DFT results

We ran DFT-r2SCAN on Lu4ZrN4 [C2/m] and found that its mean atomic volume is 14.5 A^3/atom.
We ran r2SCAN+rVV10 on LaBiGeO6 [P312] and found that its mean atomic volume is 13.8 A^3/atom.
When Hg2In3AlSn2P8 [P-4] is calculated with r2SCAN+rVV10, the mean atomic volume is 24.6 A^3/atom.
When Ti3V2Ru2 [R-3m] is calculated with DFT-r2SCAN, the mean atomic volume is 14.5 A^3/atom.
We ran DFT-r2SCAN on VWCoNiB<sub>2</sub> [Pmn2<sub>1</sub>] and found that its mean atomic volume is 9.8 A^3/atom.
When MgZnAlO<sub>2</sub>(BO<sub>3</sub>) [Pbam] is calculated with DFT-r2SCAN, the mean atomic volume is 9.0 A^3/atom.
We ran DFT-r2SCAN on Cu2AuBeZn [I4mm] and found that its mean atomic volume is 12.4 A^3/atom.
We ran r2SCAN+rVV10 on Cu<sub>2</sub>ReCl<sub>6</sub> [Pnn2] and found that its mean atomic volume is 21.5 A^3/atom.
We ran DFT-r2SCAN on Ta6Ni16Ge3Si4 [I4/mmm] and found that its mean atomic volume is 12.2 A^3/atom.
We ran DFT-r2SCAN on La<sub>2</sub>Po<sub>2</sub>O [Ibam] and found that its mean atomic volume is 30.1 A^3/atom.
When orthorhombic strontium stannate [Pnma] is calculated with DFT-r2SCAN, the mean atomic volume is 13.2 A^3/atom. In the lab, it shows a volume of 13.13 Å³/atom (diffraction).
We ran r2SCAN+U on La<sub>4</sub>Co<sub>3</sub>WO<sub>12</sub> [P2<sub>1</sub>/c] and found that its mean atomic volume is 12.8 A^3/atom.
We ran DFT-r2SCAN on WIr<sub>8</sub>Tl [Cmmm] and found that its mean atomic volume is 16.2 A^3/atom.
We ran DFT-r2SCAN on Sm<sub>3</sub>BeAlO<sub>7</sub> [P6<sub>3</sub>] and found that its mean atomic volume is 12.7 A^3/atom.
When dicobalt germanide [Pnma] is calculated with DFT-r2SCAN, the mean atomic volume is 11.3 A^3/atom.
When chalcopyrite BeGeAs<sub>2</sub> is calculated with DFT-r2SCAN, the mean atomic volume is 19.8 A^3/atom.
We ran DFT-r2SCAN on TiIr<sub>4</sub>Ga<sub>3</sub> [Im-3m] and found that its mean atomic volume is 14.1 A^3/atom.
We ran r2SCAN+rVV10 on ScZr<sub>3</sub>C<sub>3</sub> [P2/m] and found that its mean atomic volume is 14.9 A^3/atom.
We ran r2SCAN+rVV10 on La<sub>3</sub>BiO [Pm-3m] and found that its mean atomic volume is 25.7 A^3/atom.
We ran DFT-r2SCAN on RhCu<sub>2</sub>Be<sub>3</sub> [P4/mmm] and found that its mean atomic volume is 10.0 A^3/atom.
When Ti<sub>2</sub>FeCo<sub>3</sub>GaGe [P3m1] is calculated with DFT-r2SCAN, the mean atomic volume is 13.3 A^3/atom.
When CuZn<sub>2</sub>GaTe<sub>4</sub> [Pc] is calculated with DFT-r2SCAN, the mean atomic volume is 27.9 A^3/atom.
When Ti<sub>6</sub>Re<sub>2</sub>Os<sub>3</sub>Hg<sub>5</sub> [P-4m2] is calculated with r2SCAN+rVV10, the mean atomic volume is 17.7 A^3/atom.
When Ca<sub>2</sub>CuMoO<sub>6</sub> [P2<sub>1</sub>/c] is calculated with r2SCAN+U, the mean atomic volume is 11.5 A^3/atom.
When thallium niobate [P4mm] is calculated with r2SCAN+rVV10, the mean atomic volume is 15.2 A^3/atom.
When Al<sub>3</sub>H<sub>4</sub>C<sub>2</sub>(PO<sub>4</sub>)<sub>3</sub> [P-1] is calculated with DFT-HSE06, the mean atomic volume is 13.6 A^3/atom.
We ran DFT-r2SCAN on NiPd4Pt8Al [Amm2] and found that its mean atomic volume is 14.8 A^3/atom.
When Sr4Ga6O13 [I-43m] is calculated with DFT-HSE06, the mean atomic volume is 17.3 A^3/atom.
When Ga2HfS4 [P3m1] is calculated with r2SCAN+rVV10, the mean atomic volume is 22.1 A^3/atom.
We ran DFT-r2SCAN on Ca<sub>4</sub>TaO<sub>4</sub> [P4/nmm] and found that its mean atomic volume is 14.5 A^3/atom.
We ran r2SCAN+U on coulsonite (FeV<sub>2</sub>O<sub>4</sub>) and found that its mean atomic volume is 10.9 A^3/atom. Experimentally, it has a volume of 10.79 Å³/atom (diffraction).
When Pt<sub>5</sub>Ag [Pmmn] is calculated with DFT-r2SCAN, the mean atomic volume is 15.6 A^3/atom.